Fe3Sn2 (R-3m): theory against experiment

Net moment: calculated: r²SCAN 1.385 μB/atom; TASK 1.493 μB/atom; PBEsol 1.194 μB/atom; mBEEF 1.356 μB/atom; PBEsol+SOC 1.192 μB/atom; SCAN 1.369 μB/atom; MS0 1.322 μB/atom | lab: 1.26 μB/atom (roughly, at 5 K, by magnetometry, on a single crystal); 1.18 μB/atom (roughly, at 5 K)
Lattice constant a: calculated: PBEsol 5.248 Å | lab: 5.34 Å; 5.344 Å (rhombohedral)
Lattice constant c: calculated: PBEsol 19.44 Å | lab: 19.8 Å